First-principles data

Task: estimate the HSEsol result for Rh incorporated on the Sn sublattice (RhSn) in orthorhombic SrSnO3 (strontium tin oxide) (space group Imma, #74) (Rh doping level: 12.5%) (remark: doubtful).
Answer: calculated widest gap in the density of states around EF 1.723 eV
In experiments on undoped SrSnO3 (Pnma), the band gap is 4.1 eV.

Task: estimate the r2SCAN+D3(BJ) result for As incorporated on the S sublattice (AsS) (site 4 of 7) in trigonal ordered Hf0.75Zr0.25S1.75Te0.25 (space group P3m1, #156) (1/28 substitution).
Answer: ΔE_sub 2.97 eV

Task: estimate the r2SCAN+SOC result for a neutral Ge vacancy defect (VGe) (site 4 of 7) in monoclinic Ge7Si4C (space group Cm, #8) (36 atoms per supercell).
Answer: density of states within about 0.4 eV of the Fermi energy 0.143 states/eV per atom

Task: estimate the N12 result for an orthorhombic RbAlS2(110) slab (space group Ama2, #40) (t_film = 13.1 Å).
Answer: calculated minimum direct band gap 2.892 eV

Task: estimate the r2SCAN+rVV10 result for Pb incorporated on the Ga sublattice (PbGa) in a sheet of ordered In0.5Ga0.5S0.5Se0.5 (1/9 substitution).
Answer: electron affinity 5.10 eV

Task: estimate the LDA result for monoclinic HfZrTiSe6 (space group Cm, #8) (remark: doubtful: it includes the strain energy of another functional's geometry).
Answer: formation energy per atom -1.30 eV/atom

Q: What does PBEsol give for Sc substituting for Mg in MgB4 (space group Pnma) (1 in 8)?
A: The ΔE_sub is -0.89 eV.

Q: What does HSE06 give for a tetragonal HfAlC2(110) slab (space group P4/mmm, #123) (t_film = 13.5 Å)?
A: The density of states within about 0.2 eV of the Fermi energy is 0.477 states/eV per atom.

Task: estimate the PBEsol result for a neutral Pd-on-Hf antisite defect (PdHf) in tetragonal HfPd4In3 (space group I4/mmm, #139) (32 atoms per supercell).
Answer: density of states within about 0.4 eV of the Fermi energy 0.361 states/eV per atom

Task: estimate the r2SCAN result for a L12 Ag3In(111) slab (t_film = 9.6 Å).
Answer: average nearest-neighbour interatomic distance 2.934 Å, film thickness measured between the outermost atomic centers 7.786 Å and closest atom–atom distance 2.921 Å

Q: What does SOGGA give for a trigonal Co4NiCu(11-20) slab (space group P3m1, #156) (t_film = 4.9 Å)?
A: The vacuum work function is 4.47 eV.

Task: estimate the HSE06 result for rhombohedral BaGa (space group R-3m, #166) (remark: doubtful).
Answer: calculated widest gap in the density of states around EF 0.331 eV and calculated HOMO-LUMO gap 0.331 eV

Q: What does LDA give for monoclinic ordered Mg0.2Cd0.6Zn0.2S0.6Se0.4 (space group Cm, #8) (remark: doubtful: it includes the strain energy of another functional's geometry)?
A: The enthalpy of mixing ΔH_mix from the Cm end members Cd4ZnS3Se2 and Mg4ZnS3Se2 is 7.984 meV atom⁻¹.

Task: estimate the PET-OMat-S (machine-learned potential) result for tetragonal ScCoBN (space group P4/nmm, #129).
Answer: elastic tensor component C44 119.7 GPa, VRH Poisson's ratio 0.269, longitudinal wave velocity of the polycrystalline aggregate 8.248 km/s, S-wave velocity of the polycrystalline material 4.639 km/s and Debye temperature from elastic constants 711.2 K

Q: What does vdW-DF3-opt2 give for a hexagonal IrRh3Cu3(0001) slab (space group P6_3/m, #176) (t_film = 4.3 Å)?
A: The density of states within about 0.2 eV of the Fermi energy is 1.387 states/eV per atom.

Task: estimate the MACE-MPA-0 (machine-learned potential) result for monoclinic MnFeCo3Pd3 (space group C2/m, #12).
Answer: B0 162 GPa

Q: What does LDA give for a neutral As vacancy in SrAl2As2 (space group P63/mmc) (40-atom cell, from the pure elements) (remark: doubtful: it includes the strain energy of another functional's geometry)?
A: The formation enthalpy is 3.42 eV.

Task: estimate the HSE12s+SOC result for the (100) surface of Sr5Se4Te (space group I4/m) (5.0 Å film).
Answer: calculated Eg 3.00 eV

Q: What does PBEsol give for Lu substituting for Sc in Sc2TiB6 (space group P-31m) (1 in 12)?
A: The density of states within about 0.4 eV of the Fermi energy is 0.263 states/eV per atom.

Task: estimate the HSE06 result for a hexagonal KCuTe(11-20) slab (space group P-6m2, #187) (t_film = 19.7 Å).
Answer: calculated minimum direct band gap 1.865 eV

Q: What does r2SCAN give for an orthorhombic K2CuNbS4(100) slab (space group Fddd, #70) (t_film = 6.9 Å)?
A: The average nearest-neighbour interatomic distance is 2.462 Å, the film thickness measured between the outermost atomic centers is 5.940 Å and the closest atom–atom distance is 2.141 Å.

Q: What does r2SCAN+rVV10 give for a tetragonal IrPtSn4(101) slab (space group P4/mmm, #123) (t_film = 7.4 Å)?
A: The density of states within about 0.2 eV of the Fermi energy is 0.340 states/eV per atom.

Q: What does PBEsol give for Co5Pt4 (space group I4/mmm)?
A: The B0 is 248 GPa.

Task: estimate the vdW-DF2 result for rhombohedral ordered Cd0.75Zn0.25S0.25Te0.75 (space group R3m, #160).
Answer: calculated HOMO-LUMO gap 0.078 eV